Computed values

| Crystal | Symmetry | Method | Result | lab value |
|---|---|---|---|---|
| YC3N5 | No. 14 | DFT-r2SCAN | net moment 0.00 μB per atom | - |
| TeO3 | R-3c | DFT-HSE06 | calculated least direct gap 3.05 eV | - |
| ThC | Cmcm | DFT-r2SCAN | volume 19.4 Å³ per atom | ThC (Fm-3m): volume 24.46 Å³/atom (diffraction) |
| Fe2WO6 | No. 160 | DFT-r2SCAN | density 5.31 g/cm³; energy above competing phases 137 meV/atom; cohesive energy 5.64 eV/atom | - |
| Mn4W2O9 | No. 9 | r2SCAN+U | volume 11.6 Å³ per atom | - |
| Cr2Bi3 | No. 164 | r2SCAN+rVV10 | density 9.14 g/cm³; energy above competing phases 45 meV/atom; cohesive energy 2.98 eV/atom; states at Fermi level 0.20 per eV per atom | - |
| InSbSe3 | No. 43 | r2SCAN+rVV10 | density 5.62 g/cm³; cohesive energy 3.19 eV/atom | InSbSe3 (α, orthorhombic): density 6.07 g/cm³ |
| (1 1 3) TaNb3Be4B4 surface | No. 101 | DFT-r2SCAN | surface energy 3.58 J/m² | - |